ScInAl, (11-20) slab, thickness ≈ 14 Å, Mg substituted for the outermost Al; HSE06; calculated E<sub>g</sub> 0.00 eV
VMo3Ga2C2 in P3m1; HSE06; calculated E<sub>g</sub> 0.00 eV
Sc<sub>4</sub>Au<sub>2</sub>AgGa in R-3m, (11-20) face, slab thickness = 4.7 Å; vdW-DF2; calculated E<sub>g</sub> 0.00 eV
Sn<sub>2</sub>SiS<sub>4</sub> in Cm; HSE06 (remark: doubtful: the cells may differ in a second way, such as a distortion that only some of them made, so their differences needn't come from the stated change); calculated E<sub>g</sub> 2.47 eV [observed: Sn2SiS4 (monoclinic, P21/c): band gap = 2.0 eV]
Pt3In in I4/mmm, (100) surface, 6.1 Å film; HSE06; calculated E<sub>g</sub> 0.00 eV [observed: bulk Pt3In (Cu3Au type, Pm-3m): band gap = 0 eV (a metal, no gap)]
Zr<sub>2</sub>Ti<sub>2</sub>VN<sub>5</sub> in I4mm, (110) face, slab thickness = 8.7 Å; HISS; calculated E<sub>g</sub> 0.00 eV
Hf4InC2Sb in P-6m2, (11-20) surface, 6.7 Å film; HSE06; calculated E<sub>g</sub> 0.00 eV
LiCu<sub>4</sub>Zn<sub>4</sub> in I4/mmm; PBEsol; calculated E<sub>g</sub> 0.00 eV
Nb<sub>6</sub>PtGa in I4/mmm, (100) face, slab thickness = 7.1 Å; HSE12s; calculated E<sub>g</sub> 0.00 eV
HfPt<sub>8</sub> in I4/mmm, (100) face, slab thickness = 16.8 Å; HSE06; calculated E<sub>g</sub> 0.00 eV
Ga<sub>3</sub>Al<sub>2</sub>P<sub>3</sub>Sb<sub>2</sub> in R3m, (11-20) face, slab thickness = 6.1 Å; HSE06; calculated E<sub>g</sub> 0.79 eV
PtGaSi, (101) slab, ≈10-Å-thick layer, indices in the ordered crystal's lattice basis; r2SCAN; calculated E<sub>g</sub> 0.00 eV
NbIrIn in P-62m, (10-10) face, slab thickness = 6.7 Å; PBEsol+DMFT; calculated E<sub>g</sub> 0.00 eV
ZnCd<sub>5</sub>SnO<sub>8</sub> in Immm; HSEsol; calculated E<sub>g</sub> 1.29 eV
moly disilicide, (101) slab, thickness ≈ 12 Å, As substituted for the outermost Si; TM; calculated E<sub>g</sub> 0.00 eV
Pd2NiGe4 in R-3m; HSE06; calculated E<sub>g</sub> 0.00 eV
Tl2PtCl5Br(100) slab in #107, 10.4 Å film; r2SCAN; calculated E<sub>g</sub> 1.73 eV
magnesium gallium selenide in P-42m; r2SCAN; calculated E<sub>g</sub> 1.72 eV [observed: MgGa2Se4 (defect chalcopyrite-like, tetragonal, I-4): band gap = 2.96 eV (powder, 300 K, UV-Vis-NIR diffuse reflectance)]
LaCN<sub>2</sub>F in Cmcm, (100) face, slab thickness = 5.8 Å; HSE06; calculated E<sub>g</sub> 4.19 eV
GeSeS in Pc; B3PW91; calculated E<sub>g</sub> 2.88 eV
SrN<sub>6</sub> in Fddd, (010) face, slab thickness = 11.5 Å; HSE06; calculated E<sub>g</sub> 4.79 eV
tetragonal silver tantalate, (101) face, slab thickness = 9.6 Å; SCAN+rVV10; calculated E<sub>g</sub> 2.34 eV
CsRbK<sub>2</sub>Ca<sub>4</sub>Sb<sub>4</sub> in I4mm; HSE06; calculated E<sub>g</sub> 2.08 eV
ZrSnTe4 in Imma, (110) surface, 8.4 Å film; HSEsol; calculated E<sub>g</sub> 0.25 eV